Measurements on BaFCl (P4/nmm) find a volume of 23.25 Å³/atom (diffraction). PET-MAD-S 1.6 (machine-learned potential) gives matlockite-type BaFCl a V/N of 23.5 Å^3/atom.